Computed values

| compound | space group | system | method | remark | highest optical phonon frequency at Γ [cm⁻¹] | experiment |
|---|---|---|---|---|---|---|
| SnZn$_{4}$Au$_{5}$ | P4/mmm, #123 | - | PBEsol | without LO-TO splitting | 161 | - |
| Ru3GaGe2 | P6/mmm | - | PBEsol | without LO-TO splitting | 290 | - |
| TiCr2Co9 | P4/mmm | - | MACE-MPA-0 (machine-learned potential) | without LO-TO splitting | 261 | - |
| CO$_{2}$ | P4$_{2}$/mnm, #136 | at a pressure of 2 GPa | PET-MAD-S 1.6+D3(BJ) (machine-learned potential) | without LO-TO splitting | 2294 | CO2 (alpha-CO2 (cubic), Pa-3): highest zone-centre phonon = 2344 cm⁻¹ (film, 65 K, infrared transmission spectroscopy) |
| Al$_{3}$RhMg$_{2}$ | R-3m, #166 | - | HSE03 | without LO-TO splitting | 465 | - |
| Y3Al5O12 | Ia-3d | on the lattice of Y3Fe5O12 | r2SCAN | without LO-TO splitting | 785 | unstrained Y3Al5O12 (garnet, Ia-3d): highest zone-centre phonon = 857 cm⁻¹ (powder, 300 K, Raman spectroscopy) |
| Ag$_{4}$Pd$_{4}$La$_{3}$ | Immm, #71 | - | SevenNet-0 (machine-learned potential) | without LO-TO splitting | 177 | - |
| Ti$_{2}$ZrHfN$_{4}$ | R3m, #160 | - | PET-OMat-S (machine-learned potential) | without LO-TO splitting | 550 | - |
| Si | C2/m, #12 | +3.6% isotropic strain within the (010) plane | r2SCAN | without LO-TO splitting | 504 | unstrained Si (Fd-3m): highest zone-centre phonon = 520 cm⁻¹ (Raman scattering) |
| AuIrF$_{6}$ | R-3, #148 | - | MACE-MPA-0 (machine-learned potential) | without LO-TO splitting | 519 | - |
| TiHfN$_{2}$O | I4mm, #107 | - | PBEsol | without LO-TO splitting | 808 | - |
| Fe5Co2Pd | I-4m2 | - | MACE-MPA-0 (machine-learned potential) | without LO-TO splitting | 257 | - |
| Zn$_{2}$MgO$_{3}$ | I-4m2, #119 | biaxially strained by +2% in the (110) plane, cell otherwise fixed | PBEsol | without LO-TO splitting | 553 | - |
| Pb3SSe2 | P-3m1 | +0.75% biaxial strain in the (0001) plane | LDA | without LO-TO splitting | 201 | - |
| Tl$_{2}$TeCl$_{4}$I$_{2}$ | I4/m, #87 | - | r2SCAN | without LO-TO splitting | 265 | - |
| Zr3TiN | Pm-3m | - | MACE-MPA-0 (machine-learned potential) | without LO-TO splitting | 451 | - |
| V4C3O | R-3m | - | MACE-MPA-0 (machine-learned potential) | without LO-TO splitting | 609 | - |
| SrAuIn2Ge | I4mm | - | PET-OMAD-S (machine-learned potential) | without LO-TO splitting | 206 | - |
| Ag2PtI3Br | Amm2 | - | PET-OMat-S (machine-learned potential) | without LO-TO splitting | 220 | - |
| PtSc$_{6}$Se$_{2}$ | P-62m, #189 | - | PBEsol | without LO-TO splitting | 275 | - |
| NpTe | Fm-3m, #225 | - | PBEsol | without LO-TO splitting | 158 | - |
| ZrCdCu$_{2}$Te$_{4}$ | Aem2, #39 | - | PBEsol | without LO-TO splitting | 227 | - |
| Zn8In | I4/mmm | - | PET-OMat-S (machine-learned potential) | without LO-TO splitting | 149 | - |
| AuPb | P63/mmc | - | PET-OMat-S (machine-learned potential) | without LO-TO splitting | 102 | - |